Computed values

## Hf3ZrS5Se3 [Pm, monoclinic], uniaxial strain ∥ [100]: +1.5%
PBE+D3(BJ) results
first-shell Zr bond distance (max.): 2.699 angstrom
mean lateral strain ε_lat: -0.265 %

## BaSrHfTiO6 [Pmmm, orthorhombic], uniaxial strain ∥ [001]: -3%
MACE-MPA-0+D3(BJ) (machine-learned potential) results
energy relative to the unstrained structure: 10.50 meV/atom
uniaxial stress (+ tensile, − compressive): -8.528 GPa

## Na4HgSb2 [R-3m, rhombohedral]
PET-OMat-S (machine-learned potential) results
Hill shear modulus: 7.78 GPa
Young's modulus E in the Hill approximation: 20.16 GPa
elastic tensor component C11: 32.47 GPa
elastic tensor component C12: 7.97 GPa
elastic tensor component C13: 4.80 GPa
elastic tensor component C33: 48.81 GPa

## M'-yttrium tantalate [P2/c, monoclinic], at a pressure of 10 GPa
SevenNet-0+D3(BJ) (machine-learned potential) results
mean atomic volume: 11.7 Å3/atom
experiment: YTaO4 (P2/c) at ambient pressure: volume 12.21 Å³/atom (diffraction)

## Zr4CdGeC2 [P-6m2, hexagonal], lattice parameters set to Zr4ZnGeC2 values
GGA-PBE results
N(E) within ~0.2 eV of EF: 0.504 states/eV per atom

## TaSiC2 [P3m1, trigonal]
PET-MAD-S 1.6 (machine-learned potential) results
enthalpy of formation: -0.04 eV atom⁻¹

## zinc-blende ZnSe [F-43m]
SCAN results
theoretical minimum direct energy gap: 1.827 eV
experiment: band gap 2.67 eV (zincblende)

## tetragonal SrTiO3 [I4/mcm], +1% uniaxial strain along [001]
PET-OMat-S (machine-learned potential) results
energy relative to the unstrained structure: 0.859 meV/atom
uniaxial stress (+ tensile, − compressive): 2.280 GPa

## cubic SZO [Pm-3m, cubic], (111)-plane biaxial strain: +1%
MACE-MPA-0 (machine-learned potential) results
mean atomic volume: 15.0 Å3/atom
experiment: unstrained SrZrO3 (Pnma): volume 13.79 Å³/atom (diffraction)

## BaCaNb2O6 [P4/mmm], -3% biaxial strain in the (001) plane
GGA-PBEsol results
mean atomic volume: 12.5 Å3/atom

## In2AlAsSb2 [P3m1]
GGA-PBEsol results
remark: without LO-TO splitting
highest-frequency Γ mode without LO–TO splitting: 342 cm⁻¹

## ScNbSi2 [Pmc21]
r2SCAN+SOC results
theoretical bandgap energy: 0.00 eV

## GeSiO4 [Cmmm], +4.5% shear strain between [001] and [010]
r2SCAN meta-GGA results
energy relative to the unstrained structure: 9.306 meV/atom
τ: 7.769 GPa

## HfSiO4 (hafnium silicate) [F-43m, cubic]
HSE06@PBE results
theoretical minimum direct energy gap: 6.411 eV

## LuYO3 [P3m1, trigonal]
GGA-PBEsol results
enthalpy of formation: -3.67 eV atom⁻¹

## SrPbZr2O6 [Amm2, orthorhombic]
GGA-PBEsol results
mean atomic volume: 14.0 Å3/atom

## NbOBrI, sheet
GGA-PBE results
CBM effective mass: 0.67 m₀

## paraelectric lithium niobate
SCAN results
CBM effective mass: 0.62 m₀

## Hf2TaNb2C5 [C2/m, monoclinic], [100], [010] shear strain component = +2.25%
vdW-DF-cx results
N(E) within ~0.2 eV of EF: 0.316 states/eV per atom

## ordered PbS0.5Se0.5 [Amm2, orthorhombic]
rev-vdW-DF2 results
mean atomic volume: 27.3 Å3/atom

## Mg4AsCl5 [P-62m, hexagonal]
SevenNet-l3i5 (machine-learned potential) results
remark: without LO-TO splitting
highest-frequency Γ mode without LO–TO splitting: 325 cm⁻¹

## fluorite titanium dioxide [Fm-3m, cubic], at a pressure of 6 GPa
GGA-PBE results
remark: without LO-TO splitting
highest-frequency Γ mode without LO–TO splitting: 581 cm⁻¹
experiment: TiO2 (rutile, P42/mnm) at ambient pressure: highest zone-centre phonon 826 cm⁻¹ (Raman-active B2g mode)

## TaW6 [Fmmm, orthorhombic]
GGA-PBE results
enthalpy of formation: -0.04 eV atom⁻¹

## Cs2LiFeF6 [P-3m1, trigonal], lattice parameters set to Rb2LiFeF6 values
GGA-PBE results
average nearest-neighbor distance: 2.184 angstrom
average of the 12 shortest interatomic distances from the Cs site: 3.146 angstrom

## ScLiSTe [Pmm2, orthorhombic]
r2SCANh results
theoretical bandgap energy: 0.66 eV

## Mn2Fe2CoNi3 [P4mm, tetragonal], (001)-plane biaxial strain: +1.5%
GGA-PBEsol results
N(E) within ~0.2 eV of EF: 1.194 states/eV per atom
spin polarisation in the vicinity of the Fermi level: 29.91 %
maximum local spin moment: 2.499 μ_B
energy relative to the unstrained structure: 4.023 meV/atom
average of the two in-plane principal stresses (tension taken as positive): 3.820 GPa

## altaite (lead telluride)
DFT-LDA results
mean atomic volume: 32.7 Å3/atom
experiment: volume 33.61 Å³/atom (298 K, diffraction)

## AuCdSn2 [P-3m1, trigonal]
GGA-PBEsol results
B0: 63 GPa

## Nb4PtZn [C2/m, monoclinic]
PBE+rVV10L results
remark: doubtful: it includes the strain energy of another functional's geometry
enthalpy of formation: -0.09 eV atom⁻¹

## Ba3Sn2As4 [P21/c, monoclinic], uniaxial strain ∥ [001]: +2.4%
DFT-LDA results
first-shell Sn bond distance (max.): 2.795 angstrom
mean lateral strain ε_lat: -0.721 %

## Be12Pt [I4/mmm, tetragonal]
r2SCAN meta-GGA results
N(E) within ~0.4 eV of EF: 0.139 states/eV per atom

## K2NiF4-type Sr2ZrO4, (001)-plane biaxial strain: +0.8%
RPBE results
theoretical bandgap energy: 3.13 eV